Computed values

Task: estimate the HSE06 result for hexagonal NaZnAs (P-6m2).
Answer: average volume per atom 23.0 Å^3/atom

Q: What does r2SCAN give for hexagonal SrPt3Sn2 (P6/mmm)?
A: The average volume per atom is 21.3 Å^3/atom.

Task: estimate the r²SCAN+SOC result for hexagonal CaAuAl (P-62m).
Answer: average volume per atom 21.1 Å^3/atom

Q: What does LDA give for trigonal ordered TiSSe0.5Te0.5 (P3m1)?
A: The average volume per atom is 20.2 Å^3/atom.

Task: estimate the PBEsol result for orthorhombic MoWO5 (Amm2).
Answer: average volume per atom 13.0 Å^3/atom

Q: What does BEEF-vdW give for triclinic TiAl3 (P-1)?
A: The average volume per atom is 15.8 Å^3/atom.

Q: What does HSE06 give for trigonal ordered GaAs0.5Sb0.5 (P3m1)?
A: The average volume per atom is 25.8 Å^3/atom.

Q: What does HSE12s give for tetragonal SrNi2As2 (I4/mmm) (-1.5% biaxial strain parallel to (100))?
A: The average volume per atom is 16.9 Å^3/atom.

Q: What does PBE0 give for monoclinic Cu2NiSiO4 (P2/m) (uniaxial strain ε = -1.6% along [001])?
A: The average volume per atom is 10.0 Å^3/atom.

Q: What does r2SCAN give for MgPd4Zn2Ga (P4/mmm)?
A: The average volume per atom is 14.4 Å^3/atom.

Q: What does r2SCAN give for tetragonal ZrAl2Si (I-4m2)?
A: The average volume per atom is 16.4 Å^3/atom.

Task: estimate the HSE06 result for tetragonal BaLaCuO4 (I4mm) (+2% biaxial strain parallel to (001)) (remark: doubtful: it relaxed to a cell whose proportions differ from the given one's by over 8%).
Answer: average volume per atom 14.2 Å^3/atom

Task: estimate the r²SCAN+D3(BJ) result for orthorhombic ordered TlOCl0.5I0.5 (Pmm2) (+2.4% biaxial strain parallel to (001)).
Answer: average volume per atom 24.1 Å^3/atom

Task: estimate the MS-PBEl result for tetragonal SrHg2Al2 (I4/mmm).
Answer: average volume per atom 23.6 Å^3/atom

Q: What does r2SCAN give for orthorhombic Sc2Pd2AgAu (Amm2)?
A: The average volume per atom is 17.6 Å^3/atom.

Q: What does PET-OMAD-S (machine-learned potential) give for orthorhombic ordered Mg0.75Hg0.25S0.5Se0.5 (Pmm2)?
A: The average volume per atom is 24.9 Å^3/atom.

Task: estimate the r²SCAN+SOC result for tetragonal Pd3Cu (I4/mmm).
Answer: average volume per atom 14.1 Å^3/atom

Task: estimate the LDA result for rhombohedral MgIn2 (R32).
Answer: average volume per atom 23.6 Å^3/atom

Task: estimate the r2SCAN result for Zn2SnSiN4 (I-4) (+2% biaxial strain in the (001) plane).
Answer: average volume per atom 11.9 Å^3/atom

Task: estimate the optB88-vdW result for rhombohedral VTiCN (R3m) (P = 7.5 GPa).
Answer: average volume per atom 9.1 Å^3/atom

Task: estimate the PBEsol result for orthorhombic MnPtNi4 (Cmmm).
Answer: average volume per atom 11.6 Å^3/atom

Task: estimate the Tersoff (force field) result for zinc-blende Si0.5Ge0.5 (+0.5% biaxial strain parallel to (111)).
Answer: average volume per atom 21.4 Å^3/atom

Q: What does PET-OMat-S+D3(BJ) (machine-learned potential) give for tetragonal ordered AgGa0.5Al0.5Se2 (I-4)?
A: The average volume per atom is 24.5 Å^3/atom.

Task: estimate the r²SCAN+rVV10 result for MnP-type NiSi (Pnma) (-1% uniaxial strain along [001]).
Answer: average volume per atom 11.8 Å^3/atom
In experiments on unstrained NiSi (Pnma), the volume is 12.10 Å³/atom (diffraction).